Computed values

In2AlGaB2N6 (space group No. 1), at 1.5 GPa | PBEsol (remark: without LO-TO splitting) | top zone-centre optical mode 1283 cm^-1
Al2CO (space group No. 166), +0.75% biaxial strain in the (10-10) plane | PBEsol (remark: without LO-TO splitting) | top zone-centre optical mode 746 cm^-1
ordered Sn0.5Si0.5O2 (space group No. 47) | MACE-MPA-0+D3(BJ) (machine-learned potential) (remark: without LO-TO splitting) | top zone-centre optical mode 896 cm^-1
CaAu2Si2 (space group I4/mmm) | HSE06 (remark: without LO-TO splitting) | top zone-centre optical mode 457 cm^-1
Si7C (space group No. 25), -1.2% uniaxial strain along [010] | PBEsol (remark: without LO-TO splitting) | top zone-centre optical mode 706 cm^-1
ZnNi2AuN (space group P4/mmm) | PBEsol (remark: without LO-TO splitting) | top zone-centre optical mode 568 cm^-1
Zr2HfNbSe8 (space group No. 12), +1% biaxial strain in the (100) plane | r2SCAN+rVV10 (remark: without LO-TO splitting) | top zone-centre optical mode 260 cm^-1
NbRh2Pd (space group No. 123) | HSE06 (remark: without LO-TO splitting) | top zone-centre optical mode 226 cm^-1
CsKAg2ZrS4 (space group P2) | PBEsol (remark: without LO-TO splitting) | top zone-centre optical mode 373 cm^-1
Sc3InAlN5 (space group No. 160) | PBEsol (remark: without LO-TO splitting) | top zone-centre optical mode 680 cm^-1
Mg2CdZn2Se5 (space group R3m), on the lattice of Mg2CdZn2S5 | PBEsol (remark: without LO-TO splitting) | top zone-centre optical mode 386 cm^-1
NaZnAsO4 (space group No. 82), -1% uniaxial strain along [100] | r2SCAN (remark: without LO-TO splitting) | top zone-centre optical mode 840 cm^-1
CsBaP (space group P4/nmm) | PBEsol (remark: without LO-TO splitting) | top zone-centre optical mode 193 cm^-1
ordered SrSe0.5Te0.5 (space group No. 166) | PBEsol (remark: without LO-TO splitting) | top zone-centre optical mode 157 cm^-1
Ag4Al3 (space group No. 71), +2% biaxial strain in the (001) plane, other dimensions held | PET-MAD-S 1.6 (machine-learned potential) (remark: without LO-TO splitting) | top zone-centre optical mode 257 cm^-1
SnS2 (space group Fd-3m) | HSE06 (remark: without LO-TO splitting) | top zone-centre optical mode 328 cm^-1; vs measured: SnS2 (P-3m1): highest zone-centre phonon 339 cm⁻¹ (single crystal, room-temperature far-infrared reflectivity)
LaYPtZn (space group No. 38) | PBEsol (remark: without LO-TO splitting) | top zone-centre optical mode 175 cm^-1
SrBaNI (space group No. 187) | PBEsol (remark: without LO-TO splitting) | top zone-centre optical mode 401 cm^-1
Si5C (space group No. 156) | GFN1-xTB (tight binding) (remark: without LO-TO splitting) | top zone-centre optical mode 635 cm^-1
In2Ga3P3As2 (space group R3m), +1.5% biaxial strain in the (11-20) plane, other dimensions held | MACE-MPA-0+D3(BJ) (machine-learned potential) (remark: without LO-TO splitting) | top zone-centre optical mode 349 cm^-1
Y2ZnIn (space group No. 225), +1.5% biaxial strain in the (110) plane | HSE06 (remark: without LO-TO splitting) | top zone-centre optical mode 153 cm^-1
YZnSn2 (space group No. 129) | MACE-MPA-0 (machine-learned potential) (remark: without LO-TO splitting) | top zone-centre optical mode 169 cm^-1
Be2Hg2Se3Te (space group No. 160) | PET-MAD-S 1.6 (machine-learned potential) (remark: without LO-TO splitting) | top zone-centre optical mode 558 cm^-1
Cu4SSeTe2 (space group No. 156) | r2SCAN (remark: without LO-TO splitting) | top zone-centre optical mode 273 cm^-1